First-principles data

We ran DFT (r2SCAN) on EuBeSbO5 in No. 15 and found that its formation energy per atom is -2.43 eV/atom. When Zr3Nb2Zn3 in No. 193 is calculated with DFT (PBE), the formation energy per atom is -0.16 eV/atom. When EuBrCl in No. 129 is calculated with r²SCAN+rVV10, the formation energy per atom is -2.54 eV/atom. We ran hybrid DFT (HSE06) on alpha-cristobalite germanium dioxide and found that its formation energy per atom is -1.68 eV/atom. Measurements on GeO2 (phase not stated) find a formation enthalpy of -128.6 kcal/mol (298 K). When CsCo2F6 in No. 227 is calculated with DFT (r2SCAN), the formation energy per atom is -2.49 eV/atom. When calcium metatantalate in No. 15 is calculated with DFT (r2SCAN), the formation energy per atom is -3.08 eV/atom. We ran hybrid DFT (HSE06) on lutetium hafnate in No. 65 and found that its formation energy per atom is -3.48 eV/atom. We ran r²SCAN+rVV10 on NiSeS in No. 7 and found that its formation energy per atom is -0.29 eV/atom. When ThTeSe in No. 166 is calculated with r²SCAN+rVV10, the formation energy per atom is -1.66 eV/atom. We ran r²SCAN+U on CoF3 in Imma and found that its formation energy per atom is -2.12 eV/atom. In experiments on CoF3 (R-3c), the formation enthalpy is -187 kcal/mol (single crystal, 298 K). When Ni3P4 in No. 12 is calculated with DFT (PBE), the formation energy per atom is -0.36 eV/atom. When Si2O3ClF in No. 143 is calculated with optB86b-vdW, the formation energy per atom is -2.65 eV/atom. When V4HO5 in No. 5 is calculated with hybrid DFT (HSE06), the formation energy per atom is -2.34 eV/atom. We ran DFT (r2SCAN) on delafossite AgRhO2 in No. 166 and found that its formation energy per atom is -0.72 eV/atom. When CdFeVO5 in No. 15 is calculated with r²SCAN+U, the formation energy per atom is -1.90 eV/atom. We ran hybrid DFT (HSE06) on BiCuI4 in Imma and found that its formation energy per atom is -0.42 eV/atom. When orthorhombic ruthenium ditelluride is calculated with DFT (r2SCAN), the formation energy per atom is -0.40 eV/atom. In experiments on RuTe2 (Pa-3), the formation enthalpy is -121.1 kJ/mol (powder, 298.15 K, Knudsen effusion mass spectrometry at 860-1030 K). We ran DFT (PBE) on Gd211 in No. 127 and found that its formation energy per atom is -2.62 eV/atom. When BiCl3 in P63/m is calculated with DFT (r2SCAN), the formation energy per atom is -1.12 eV/atom. Measurements on BiCl3 (phase not stated) find a formation enthalpy of -379.1 kJ/mol (298 K). When Fr2CsAgAt4 in No. 121 is calculated with r²SCAN+rVV10, the formation energy per atom is -1.17 eV/atom. When LaAcMo2N6 in Pc is calculated with r²SCAN+D4, the formation energy per atom is -1.16 eV/atom. We ran r²SCAN+rVV10 on K2Os2O3F9 in No. 146 and found that its formation energy per atom is -2.14 eV/atom. When Sr2ScOsO6 in No. 87 is calculated with DFT (r2SCAN), the formation energy per atom is -2.79 eV/atom. We ran DFT (r2SCAN) on Mn2Ni4AlGe in P4/mmm and found that its formation energy per atom is -0.39 eV/atom. We ran DFT (r2SCAN) on Pd4BiSb12 in No. 4 and found that its formation energy per atom is -0.20 eV/atom. When Be9B2C4 in R3m is calculated with r²SCAN+rVV10, the formation energy per atom is -0.22 eV/atom. When Ba3MnFe2O9 in No. 186 is calculated with DFT (r2SCAN), the formation energy per atom is -2.37 eV/atom. When K2ZrIrO6 in Fm-3m is calculated with DFT (r2SCAN), the formation energy per atom is -2.06 eV/atom. When gadolinium sesquicarbide in No. 220 is calculated with DFT (r2SCAN), the formation energy per atom is -0.34 eV/atom. We ran DFT (r2SCAN) on U3SnN in No. 221 and found that its formation energy per atom is -0.64 eV/atom. We ran DFT (r2SCAN) on CsTbCdTe3 in No. 63 and found that its formation energy per atom is -1.32 eV/atom. When LiSrBi in Pnma is calculated with r²SCAN+rVV10, the formation energy per atom is -1.01 eV/atom.